DFT results

monoclinic intermetallic MnNi₁₀ (C2/m) was studied in PET-OMat-S (machine-learned potential) (remark: without LO-TO splitting), where its ω_max(Γ) equals 276 cm-1. rhombohedral intermetallic Ti₂Co₃Cu₂ (R3m) was studied in DFT-r2SCAN, where its V/N equals 12.7 Å³/atom. Within DFT-r2SCAN, tetragonal hafnium vanadium nitride HfV₂N (P4/nmm) is found to have an electronic DOS in a window of about ±0.2 eV centered on the Fermi energy of 0.850 states/eV per atom. full-Heusler Ni₂MnSb (+2% uniaxial strain along [001], other dimensions held) was studied in DFT (LDA), where its electronic DOS in a window of about ±0.2 eV centered on the Fermi energy equals 0.566 states/eV per atom, its average vF equals 4.314 10⁵ m/s, its DOS spin polarization near EF equals -12.16 % and its highest spin magnetic moment among all atomic sites equals 3.814 μ_B. Within PET-MAD-S 1.6 (machine-learned potential), monoclinic tin(II) sulfide (SnS) (P2₁/m) (+1.5% biaxial strain in the (010) plane) is found to have a V/N of 25.7 Å³/atom. When unstrained SnS (Pnma) is measured, the volume is 24.54 Å³/atom (diffraction). Within DFT-HSE06, tetragonal zirconium nickel silicide ZrNi₂Si₂ (I4/mmm) (+2% biaxial strain in the (100) plane) is found to have an electronic DOS in a window of about ±0.2 eV centered on the Fermi energy of 0.379 states/eV per atom, an energy relative to the unstrained structure of 10.07 meV/atom and a mean in-plane stress σ∥ (positive = tensile) of 5.795 GPa. monoclinic AsOF (Cc) (at 2 GPa) was studied in rVV10, where its me* equals 0.71 m₀. Within TASK, orthorhombic cadmium nickel oxide CdNiO₂ (Pmmm) is found to have a total magnetic moment per atom of 0.00 μB per atom. orthorhombic intermetallic CaAg₂ (Imma) (-2% biaxial strain in the (001) plane) was studied in mBEEF (remark: doubtful: the k-mesh, or the interpolation on it, may be too coarse), where its electronic DOS in a window of about ±0.2 eV centered on the Fermi energy equals 0.355 states/eV per atom. Within DFT-PBEsol, orthorhombic intermetallic Ag₃CuRu₂ (Amm2) is found to have a V/N of 14.8 Å³/atom. monoclinic yttrium scandium carbide Y₃Sc₃C₂ (C2/m) (C2/m order with 50% unlike pairs) was studied in DFT (LDA), where its electronic DOS in a window of about ±0.2 eV centered on the Fermi energy equals 1.274 states/eV per atom. Within rVV10, triclinic C₁₀H₁₀Cl₂ZnN₆O₂ (P-1) (on the lattice of C10H10Cl2HgN6O2) (remark: doubtful) is found to have a me* of 4.96 m₀. tetragonal Sn₄PtNiFe₂Ta₄ (I-4) was studied in DFT-r2SCAN, where its calculated band gap Eg equals 0.70 eV. Within r²SCAN+D3(BJ)-ATM, orthorhombic intermetallic Ta₃W₃Ti₂ (Immm) (at 8 GPa) is found to have an electronic DOS in a window of about ±0.2 eV centered on the Fermi energy of 0.975 states/eV per atom. Within DFT-PBEsol, tetragonal intermetallic Ca₂Pd₃AgGa₄ (P-4m2) (+1% biaxial strain in the (001) plane, other dimensions held) is found to have an electronic DOS in a window of about ±0.2 eV centered on the Fermi energy of 0.509 states/eV per atom and a mean in-plane stress σ∥ (positive = tensile) of 1.628 GPa. Within RPA@r²SCAN, HgF (F-43m) is found to have a structural energy difference relative to the I4/mmm form of 530.0 meV/atom.